DFT results

compound; space group; system; lab value; theory; volume [Å³/atom]
27R-carborundum; R3m, no. 160; under uniaxial strain of -2% in the [0001] direction; unstrained SiC (27-layer polytype, R3m): volume 10.34 Å³/atom (diffraction); r2SCAN; 10.2
Al1 As2 B1; P-4m2, no. 115; +1.5% biaxial strain parallel to (001); -; optB88-vdW; 19.0
Al2 As2 In3 P3; Imm2, no. 44; -; -; BLYP; 26.4
Mo1 Si4 V1; C2/m, no. 12; -; -; HSE06; 12.9
C1 Sc6 Sn2; Fm-3m, no. 225; -; -; mBEEF; 20.7
Ag2SeI4; I4/m; -; -; r2SCAN+D3(BJ)-ATM; 34.2
Ga1 In1 Sc1 Zr1; P4mm, no. 99; -; -; OFR2; 19.8
Cu2PS4; I-42m; +1.2% biaxial strain in the (001) plane; -; SevenNet-l3i5 (machine-learned potential); 19.9
Ni1 V5; P2/m, no. 10; +1.5% biaxial strain parallel to (001); -; LDA; 12.2
SrMg2Sb2; P-3m1; -; volume 29.96 Å³/atom (diffraction); BLYP; 32.0
AuPdIn2; Pm; -; -; HSEsol; 18.7
Ag1 Cu1 Sc2 Se4; I-42m, no. 121; under uniaxial strain of -0.75% in the [001] direction; -; AM05; 25.2
Au2 Lu1 O6 Sc1; P2/m, no. 10; +3% biaxial strain parallel to (100); -; r2SCAN; 14.0
In4AlN5; R3m; -4.5% uniaxial strain along [1-100]; -; r2SCAN; 14.3
B2 La1 Ni1; Amm2, no. 38; -; -; HSE06; 15.3
Cd4 Se2 Te3 Zn1; Imm2, no. 44; -; -; r2SCAN; 31.2